Simulation summary

DFT (PBEsol) gives TiAl3N4 (space group Pm-3m) (on the lattice of TiGa3N4) a near-Fermi-level density of states (DOS, window half-width ≈ 0.2 eV) of 0.204 states/eV per atom, a maximum local spin moment of 0.000 μ_B and a spin polarization P close to the Fermi level of 3.44 %. DFT (PBEsol) predicts that wurtzite AlSb ((11-20) biaxial strain, ε = +1%) (remark: doubtful) has an ε_∞ (isotropic average) of 11.84 and an isotropically averaged refractive index n(λ → ∞) of 3.441. In the lab, unstrained AlSb (cubic, F-43m) shows an electronic permittivity of 10.2. In the lab, unstrained AlSb (zincblende, F-43m) shows a refractive index of 3.4 (at 785 nm). PBEsol0 predicts that Y4InN5 (space group #166) (keeping the Sc4InN5 lattice) has a theoretical E_g of 1.9 eV. DFT (PBE) predicts that ZrWO5 (space group #107) (remark: doubtful) has a hole conductivity effective mass (directional harmonic mean) of 1.631 mₑ. DFT (PBE) gives MgS (space group #216) a volume per atom of 24 Å^3/atom. When MgS (Fm-3m) is measured, the volume is 17.61 Å³/atom (diffraction). DFT (PBEsol) gives ScIn2AlO6 (space group #146) (uniaxial [0001] strain of -1%) a unit-cell parameter a of 5.277 Å, a lattice constant c of 13.82 Å, a ρ of 5.942 g/cm^3, an avg. NN distance r_NN of 1.981 Å, a smallest first-neighbour distance of scandium of 2.038 Å and a maximum first-shell bond length around scandium of 2.182 Å. r2SCAN meta-GGA predicts that HfTiN2 (space group #8) has a ρ of 9.932 g/cm^3, an avg. NN distance r_NN of 2.156 Å, a unit-cell parameter a of 10.31 Å, a cell length b of 3.115 Å, a lattice constant c of 8.780 Å and an angle between the a and c axes of the conventional cell of 115.2 degrees. revPBE+D3(BJ) gives AlN (space group P63/mmc) (remark: doubtful: it includes the strain energy of another functional's geometry) an E − E_WZ of 224.4 meV atom⁻¹. PET-OMAD-S (machine-learned potential) predicts that PdNi7Si4 (space group #164) (pressure: 5 GPa) has a volume per atom of 11 Å^3/atom. GW (G₀W₀@PBE) gives Ge4SSe2Te (space group #6) (uniaxial [010] strain of -2.25%) a theoretical direct band gap of 1.106 eV. r²SCAN+D3(BJ) predicts that Janus SnSSe (space group #156) (biaxially strained by +2.4% in the (0001) plane, cell otherwise fixed) (remark: doubtful) has an ε_∞ (isotropic average) of 8.854. MACE-MPA-0 (machine-learned potential) gives Nd2TiAlO6 (space group #123) (remark: not the ground state) a C44 of 90.33 GPa, an isotropic Poisson ratio (VRH) of 0.285, an aggregate compressional wave velocity V_P of 6.881 km/s, a transverse elastic wave velocity in the polycrystal of 3.771 km/s and a Debye temperature from elastic constants of 553.9 K.